When HfSn3S8 (R-3m) (-0.5% uniaxial strain along [1-100]) is calculated with HSE06@PBE (remark: doubtful: the k-points may have missed a band edge, or a crossing of bands), the calculated band gap is 1.53 eV.

When BiBr3 (P-31m) is calculated with r2SCAN+rVV10, the calculated band gap is 2.94 eV.

When cubic antiperovskite Ni3ZnN (on the lattice of Mn3ZnN) is calculated with DFT (PBE), the density of states within about 0.2 eV of the Fermi level is 0.688 states/eV per atom and the largest spin moment on one atom is 0.000 μB.

When NbSi5C3Ge3 (P3m1) is calculated with GFN1-xTB (tight binding), the volume is 16.5 Å³/atom.

We ran r2SCAN meta-GGA on LiMnF3 (R-3) (-1.5% biaxial strain in the (11-20) plane) and found that its volume is 10.8 Å³/atom.

We ran r2SCAN meta-GGA on Ba2ZrTiO6 (Fm-3m) (-0.5% uniaxial strain along [111]) and found that its calculated band gap is 2.80 eV. When unstrained Ba2ZrTiO6 (alloy, Pm-3m) is measured, the band gap is 3.3 eV (diffuse reflectance).

When Sr2TiSnO6 (P4/mmm) (P4/mmm order with 33% unlike pairs) is calculated with r2SCAN meta-GGA (remark: doubtful: it includes the strain energy of another functional's geometry), the energy relative to the Fm-3m order is 8.956 meV/atom.

When a nanosheet of ZrPtS2Se2 (+1.5% uniaxial strain in its plane, at right angles to a shortest lattice vector) is calculated with GFN1-xTB (tight binding) (remark: doubtful), the mean electron effective mass is 0.68 m_e.

We ran DFT (PBEsol) on LuNbO4 (P-4m2) (at 20 GPa) and found that its volume is 10.0 Å³/atom.

We ran MS2 on anti-NiAs-type NbN and found that its density of states within about 0.2 eV of the Fermi level is 0.182 states/eV per atom.

When In3Al3N4As2 (P3m1) (+1.5% biaxial strain in the (0001) plane, other dimensions held) is calculated with LAK, the calculated band gap is 0.00 eV.

We ran DFT (PBE) on In2GaSb3 (I-4m2) (remark: doubtful) and found that its elastic constant C44 is 26.89 GPa, its Poisson's ratio (Hill average) is 0.277, its Vickers hardness (empirical estimate) is 3.086 GPa, its longitudinal speed of sound in a polycrystal is 3.513 km/s, its transverse speed of sound in a polycrystal is 1.952 km/s and its elastic Debye temperature is 199.2 K.

When ordered ZnS0.625Se0.375 (P3m1) (-2% uniaxial strain along [1-100]) is calculated with PET-OMat-S (machine-learned potential), the energy relative to the unstrained cell is 2.205 meV/atom and the uniaxial stress, positive in tension is -1.651 GPa.

When CdZnSeTe (P3m1) (+2.25% biaxial strain in the (11-20) plane, other dimensions held) is calculated with HSE06 hybrid DFT, the calculated smallest direct gap is 1.320 eV.

We ran PBE+D3(BJ) on GaAsS2Se2 (Pm) and found that its volume is 20.7 Å³/atom.

We ran WC on Pb2SnS2Te (Immm) and found that its calculated band gap is 0.00 eV.

When Ni3In2Bi2 (C2/m) (-2.4% biaxial strain in the (010) plane) is calculated with DFT (PBEsol), the volume is 18.5 Å³/atom.

When NaInSTe (Pmm2) is calculated with DFT (PBE), the volume is 25.6 Å³/atom.

We ran DFT (PBE) on MnFe2PtGe2 (P3m1) and found that its density of states within about 0.2 eV of the Fermi level is 0.701 states/eV per atom, its spin polarisation near the Fermi level is -17.85 % and its largest spin moment on one atom is 2.964 μB.

When a sheet of CrCl3 (on the lattice of CrBr3) is calculated with HSEsol, the net magnetic moment is 0.75 μB/atom.

We ran PBE+U on Cs2Ni6O7 (Pnnm) and found that its formation energy is -1.08 eV/atom.

When Ca3La3Sn2 (Pmmm) (-1.5% biaxial strain in the (001) plane) is calculated with PET-MAD-S 1.6 (machine-learned potential), the volume is 31.3 Å³/atom.

When PAsO4 (Pnma) (-1% biaxial strain in the (100) plane) is calculated with DFT-LDA, the volume is 11.4 Å³/atom. Measurements on unstrained PAsO4 (Pnma) find a volume of 12.71 Å³/atom (diffraction).

When ordered Hf0.5Zr0.5Se2 (I-4m2) (-1.5% uniaxial strain along [001]) is calculated with DFT (PBE), the energy relative to the unstrained cell is 0.603 meV/atom and the uniaxial stress, positive in tension is -0.457 GPa.